Calculated properties

Experimentally, GaP (F-43m) has an electron affinity of 3.8 eV. With HSE, we obtain for a GaP(001) slab [#136] (3.8 Å thick film) an electron affinity of 3.4 eV.
With r²SCAN, we obtain for a neutral Ni monovacancy (next to 6 Ni and 6 Pt) in Pt7Ni5 [#10] (24-atom supercell) a mean outward shift of the defect site's first shell of neighbours of -0.019 Å and a largest shift of a host atom of 0.047 Å.
Calculations on a neutral Sc vacancy (site 1 of 3) in Sc5As4Se [Immm] (30-atom cell) with vdW-DF3-opt1 yield a density of states within about 0.4 eV of the Fermi level of 0.180 states/eV per atom.
With GGA-PBEsol, we obtain for the (110) surface of IrPt8 [I4/mmm] (17.6 Å film) a work function of 5.8 eV.
With PBEsol+DMFT, we obtain for Sc3Fe2RuSi3 [#38] a theoretical band gap of 0.0 eV.
Calculations on Se-site P (site 4 of 8) in a sheet of Hf3Zr2S2Se8 (dopant: P, 6.25%) with EV93 yield a theoretical widest gap near the Fermi level of 0.720 eV and a theoretical gap between filled and empty levels of 0.000 eV.
Calculations on Cu-site Pd in Cu2O3 [#43] (site fraction 1/12) with r²SCAN (remark: doubtful) yield a substitution energy of 0.7 eV.
Calculations on In-site Pb (4-fold site) in a sheet of ZnIn2S4 (site fraction 1/8) with HSE12s yield a theoretical widest gap near the Fermi level of 1.434 eV and a theoretical gap between filled and empty levels of 0.000 eV.
Calculations on Pb substituting for In in Ti5In2N3 [R-3m] (1 in 8) with GGA-PBEsol yield a density of states within about 0.4 eV of the Fermi level of 0.533 states/eV per atom.
With rSCAN, we obtain for Nb3Si2 [#127] a density of states within about 0.4 eV of the Fermi level of 0.540 states/eV per atom.
Calculations on HfTaPd6 [#194] with GGA-PBEsol yield a density of states within about 0.4 eV of the Fermi level of 0.339 states/eV per atom.
With mBEEF, we obtain for MgIn2S2Te2 [#5] (remark: doubtful: it includes the strain energy of another functional's geometry) a formation energy of -0.8 eV per atom.
With r²SCAN, we obtain for Zn4Al3 [#176] a density of states within about 0.4 eV of the Fermi level of 0.342 states/eV per atom.
With SOGGA, we obtain for Np-site Ta in NpAl2 [#227] (site fraction 1/8) (remark: doubtful: it includes the strain energy of another functional's geometry) a substitution energy of -0.1 eV.
With GGA-PBEsol, we obtain for a neutral O monovacancy in rhombohedral NaNbO3 [#161] (40-atom supercell) (remark: doubtful: the moment doesn't fit the electron count, so bands are partly filled on this k-mesh) a net spin moment of the cell of 1.111 μB and a largest spin moment on one atom of 0.105 μB.
With BEEF-vdW, we obtain for CoGa2 [#225] a volume of 15 Å³ per atom.
Calculations on Mg2TiSiN4 [Pmn21] with GGA-PBEsol yield an electron effective mass of 1.30 electron masses.
Calculations on a Ni4Cu3(100) slab [#139] (6.2 Å thick film) with r²SCAN yield a work function of 4.5 eV.
Calculations on Ca-site Na in Ca2SiS4 [#70] (site fraction 1/8) with GGA-PBEsol (remark: doubtful) yield a net spin moment of the cell of 0.288 μB and a largest spin moment on one atom of 0.041 μB.
With HISS, we obtain for a Sr2CuP2O8(001) slab [#12] (18.8 Å thick film) (remark: not the ground state) an electron affinity of 3.1 eV.
With GGA-PBEsol, we obtain for Ag3Au3In2 [C2] a formation energy of -0.1 eV per atom.
Calculations on WMoSSe3 [#26] with rVV10 yield a bulk modulus of 52 GPa.
With optB88-vdW, we obtain for Hf2Se [P63/mmc] (remark: doubtful: it includes the strain energy of another functional's geometry) a formation energy of -0.8 eV per atom.
Calculations on Y-site Ti in MgYCu2 [#225] (site fraction 1/8) with r²SCAN+SOC yield a density of states within about 0.4 eV of the Fermi level of 0.618 states/eV per atom.
Measurements on undoped SrZn2P2 (P-3m1) find a band gap of 1.7 eV (powder, diffuse reflectance). Calculations on Zn-site Cu in SrZn2P2 [#164] (site fraction 1/12) with LDA yield a theoretical widest gap near the Fermi level of 0.541 eV and a theoretical gap between filled and empty levels of 0.000 eV.
With HSE, we obtain for a Pb3SnS4(10-10) slab [#166] (4.8 Å thick film) an electron affinity of 3.9 eV.
With SG4, we obtain for Si-site Bi in Ir3Si [#140] (dopant: Bi, 25%) (remark: doubtful: the average over energy may be far from the value at the Fermi level itself, and can even change the other way) a density of states within about 0.4 eV of the Fermi level of 0.566 states/eV per atom.
With GGA-PBEsol, we obtain for Ru3Rh2Co7 [P3m1] a density of states within about 0.4 eV of the Fermi level of 1.179 states/eV per atom, a spin polarisation near the Fermi level of -9.02 % and a largest spin moment on one atom of 1.737 μB.
Calculations on Ba2VO4 [#14] with HSE yield a theoretical widest gap near the Fermi level of 2.526 eV, a theoretical gap between filled and empty levels of 2.526 eV and a largest spin moment on one atom of 0.752 μB.
Calculations on Y4AgAl3 [#123] with OFR2 yield a theoretical band gap of 0.0 eV.
Calculations on Al substituting for Ge (next to 4 Co, 1 Pd and 4 Pt) in PdPtCo2Ge2 [P4mm] (1 in 8) with GGA-PBEsol yield a density of states within about 0.4 eV of the Fermi level of 0.969 states/eV per atom, a spin polarisation near the Fermi level of -43.03 %, a net spin moment of the cell of 4.597 μB and a largest spin moment on one atom of 0.778 μB.
With r²SCAN, we obtain for the (010) surface of TiCoSi [P21/m] (3.6 Å film) (remark: doubtful) a work function of 3.9 eV.